Calculated properties

Calculations on orthorhombic vanadium monoxide (VO) [Pmmn, #59] with r²SCAN yield a mean atomic volume of 9.7 Å3/atom. In experiments on VO (Fm-3m), the volume is 8.57 Å³/atom (diffraction).
Calculations on orthorhombic platinum dibismuthide with r²SCAN yield a mean atomic volume of 26.3 Å3/atom. Experimentally, PtBi2 (Pa-3) has a volume of 25.09 Å³/atom (diffraction).